Simulation summary

According to PBE+D3(BJ), the (11$\bar{2}$0) surface of trigonal In$_{2}$NAs in P3m1, no. 156 (thickness t = 7.7 Å) has a calculated VBM–CBM gap of 0.39 eV.
According to r²SCAN, a film, in (101) orientation, of BaMn$_{2}$P$_{2}$ (t ≈ 11 Å, outermost P atoms replaced with Sb) has a density of electronic states g(E) within roughly 0.2 eV on either side of the Fermi level of 0.595 states/eV per atom, a spin polarization near the Fermi level of -17.02 % and a largest local magnetic moment (spin contribution) of 3.160 μ_B.
At the PBE+D3(BJ) level, a 2D slab of monoclinic ordered WS$_{1.5}$Se$_{0.5}$ in Cm, no. 8 (layer count 2) (remark: doubtful) shows an electron affinity of 3.73 eV.
According to GGA-PBE, the (100) surface of orthorhombic Rb$_{2}$S$_{3}$ in Cmc2$_{1}$, no. 36 (thickness t = 11.3 Å) has an electron affinity of 3.06 eV.
According to PET-OMat-S+D3(BJ) (machine-learned potential), the (100) surface of Ba2CdAs2 in Cmc21 (9.1 Å film) has a specific surface energy of 0.83 J/m2.
At the GGA-PBE level, cubic Pb$_{2}$FeTaO$_{6}$ in Fm$\bar{3}$m, no. 225 (remark: not the ground state) shows a largest local magnetic moment (spin contribution) of 3.988 μ_B. Measurements on Pb2FeTaO6 (alloy, R3m) find an ordered moment of 3.08 μB (for Fe, 10 K, neutron powder diffraction).
At the GGA-PBEsol level, a neutral As vacancy (next to 3 Ga and 1 In) in In3Ga2As5 in Cm (30-atom cell, from the pure elements) shows an energy of formation of 2.73 eV.
At the SevenNet-0 (machine-learned potential) level, the (11$\bar{2}$0) surface of trigonal HfZrNbN$_{3}$ in P3m1, no. 156 (thickness t = 9.5 Å) shows a specific surface energy of 1.90 J/m2.
According to HSEsol, the (11$\bar{2}$0) surface of rhombohedral ordered Zn$_{0.5}$Hg$_{0.5}$Te in R3m, no. 160 (thickness t = 11.3 Å) has a calculated VBM–CBM gap of 1.47 eV.
According to PET-OMat-S (machine-learned potential), the (11$\bar{2}$0) surface of rhombohedral PtAg$_{3}$Cu$_{4}$ in R3m, no. 160 (thickness t = 4.1 Å) has a specific surface energy of 1.30 J/m2.
According to GGA-PBE, a sheet of SnPtS2Se2 in C2/m (2 layers) has an ionization energy of 5.70 eV.
According to LDA, the point defect P$_\text{N}$ (site 1 of 4) in rhombohedral Ga$_{2}$InN$_{3}$ in R3, no. 146 (substitution level 1/12) (remark: doubtful: it includes the strain energy of another functional's geometry) has a ΔE$_{sub}$ of 1.23 eV.
According to HSE06@PBE, monoclinic Cd$_{2}$HgCl$_{6}$ in C2/m, no. 12 has a calculated direct gap E$_{g}$,dir of 4.022 eV.
According to GGA-PBE, the (100) surface of orthorhombic ordered Hf$_{0.75}$Zr$_{0.25}$N in Imm2, no. 44 (thickness t = 7.9 Å) has a specific surface energy of 2.48 J/m2.
At the r²SCAN level, Y2InN3 in P-3m1 shows a lattice parameter a of 3.436 Å and a lattice parameter c of 8.193 Å.
According to GGA-PBEsol, LuAlTa2O8 in Immm has a v$_{t}$ (polycrystal) of 3.342 km s⁻¹ and a Debye characteristic temperature from elastic data of 491.7 K.
At the GGA-PBEsol level, the (010) surface of monoclinic Ga$_{5}$AlP$_{6}$ in Cm, no. 8 (thickness t = 17.3 Å) shows an average distance from each atom to its closest neighbor of 2.341 Å, a film thickness t from the outermost nuclear positions of 15.82 Å and a shortest interatomic distance of 2.316 Å.
At the PBE+D3(BJ) level, a 2D slab of rhombohedral GaTe in R3m, no. 160 (thickness 1 layer) shows an ionization energy of 5.33 eV. In experiments on GaTe (C2/m), the ionisation energy is 4.95 eV.
According to GGA-PBEsol, monoclinic H$_{4}$MnO$_{2}$Br$_{2}$ in C2/m, no. 12 (remark: not the ground state) has a largest local magnetic moment (spin contribution) of 4.336 μ_B.
At the LDA level, fluorite-type CoSi$_{2}$ in Fm$\bar{3}$m, no. 225 shows a density of electronic states g(E) within roughly 0.4 eV on either side of the Fermi level of 0.350 states/eV per atom.
According to GGA-PBE, BiMn2SbO6 in R3 has a calculated energy separation between the highest filled and lowest empty states of 0.000 eV.
At the PBEsol+D3(BJ) level, a 2D slab of Bi$_{3}$SbSeTe$_{5}$ (remark: doubtful) shows an electron affinity of 4.51 eV.
According to r2SCAN+rVV10, the (10-10) surface of Re3Co in P63/mmc (9.2 Å film) has a specific surface energy of 3.85 J/m2.
According to PBEsol+D3(BJ), monoclinic Bi$_{3}$SbSe$_{3}$Te$_{3}$ in Pm, no. 6 (remark: doubtful: it includes the strain energy of another functional's geometry) has a formation enthalpy of -0.24 eV per atom.
At the GGA-PBE level, the point defect V$_\text{B}^{×}$ in hexagonal MnB$_{2}$ in P6/mmm, no. 191 (supercell size: 24 atoms) (remark: not the ground state) shows a density of electronic states g(E) within roughly 0.4 eV on either side of the Fermi level of 0.400 states/eV per atom, a spin polarization near the Fermi level of -1.98 %, a cell spin magnetic moment of 14.14 μ_B and a largest local magnetic moment (spin contribution) of 1.837 μ_B.
At the rev-vdW-DF2 level, a 2D slab of rhombohedral WS$_{2}$ (thickness 1 layer) shows an electron affinity of 4.01 eV.
According to PET-MAD-S 1.6 (machine-learned potential), the (010) surface of SnSi3CGe3 in Cm (5.8 Å film) has a specific surface energy of 1.18 J/m2.
According to HSE06@PBE, monoclinic ordered W$_{0.5}$Mo$_{0.5}$Se$_{2}$ in C2/m, no. 12 has a calculated direct gap E$_{g}$,dir of 1.667 eV. Experimentally, W0.5Mo0.5Se2 (alloy, P63/mmc) has a smallest direct gap of 1.56 eV (optical absorption at room temperature).
At the GGA-PBE level, Be6TeSe5 in Cm (remark: doubtful) shows a conduction-band effective mass of 0.35 m_e.
At the PET-OMat-S (machine-learned potential) level, the point defect V$_\text{B}^{×}$ in a sheet of BAs (B-rich environment, 32 atoms per supercell) shows an energy of formation of 1.30 eV.
At the HSE06@PBE level, monoclinic In$_{2}$AlPAs$_{2}$ in Pm, no. 6 shows a calculated VBM–CBM gap of 1.15 eV.
At the MS2 level, the point defect Ge$_\text{Si}$ in tetragonal CaCu$_{2}$Si$_{2}$ in I4/mmm, no. 139 (doped with 25% germanium) shows a density of electronic states g(E) within roughly 0.4 eV on either side of the Fermi level of 0.306 states/eV per atom.